DFT results

Al<sub>3</sub>PAs<sub>2</sub> in Cmc2<sub>1</sub>, +1.5% uniaxial strain along [010] by GFN1-xTB (tight binding) → volume per atom 21.6 Å³ per atom
tin monoxide in Fm-3m by SCAN (remark: doubtful: it includes the strain energy of another functional's geometry) → E − E(Cmce, form 1) 467.8 meV per atom
lead hafnate in Pm-3m, on the lattice of PbTiO3 by r²SCAN → compression modulus 322 GPa; vs experimental value: unstrained PbHfO3 (orthorhombic perovskite, Pbam): bulk modulus = 142 GPa
rhombohedral Sb in R-3m, +2.25% biaxial strain in the (0001) plane by PBEsol → volume per atom 30.4 Å³ per atom; vs experimental value: unstrained Sb (R-3m): volume = 30.21 Å³/atom (299 K, diffraction)
ReSSe in P63mc by PBE → density of states within about 0.2 eV of the Fermi energy 0.714 states/eV per atom
Lu in P63/mmc, +3% biaxial strain in the (0001) plane by PBEsol+SOC → density of states within about 0.2 eV of the Fermi energy 1.743 states/eV per atom, avg. Fermi velocity v<sub>F</sub> 2.889 10⁵ m/s
SnPtS4 in P2/m by PBE → electron band mass 0.48 m_e
GaAl<sub>3</sub>AsSb<sub>3</sub> in Cm, +2% biaxial strain in the (100) plane, other dimensions held by LDA → energy relative to the unstrained structure 9.469 meV per atom, average of the two in-plane principal stresses (tension taken as positive) 2.667 GPa
Mg<sub>2</sub>Co in P6<sub>2</sub>22 by EAM (force field) (remark: doubtful: it relaxed to a cell whose proportions differ from the given one's by over 8%) → volume per atom 19.1 Å³ per atom
In2Li2RbCs3Cl12 in R3m, rhombohedral by HSE06@PBE → calculated minimum vertical band gap 4.745 eV
kyawthuite (bismuth antimonate), -1% biaxial strain in the (001) plane by HSE06@PBE → calculated minimum vertical band gap 4.467 eV
Ni<sub>6</sub>SbTe<sub>2</sub> in I4mm, +1% biaxial strain in the (110) plane by LDA → length of lattice vector a 3.730 Å, c-axis lattice parameter 18.86 Å, mass density 9.231 g/cm³, avg. NN distance r<sub>NN</sub> 2.508 Å, shortest Te–neighbor distance in the first coordination shell 2.457 Å, maximum distance from Te to its first-shell neighbors 2.668 Å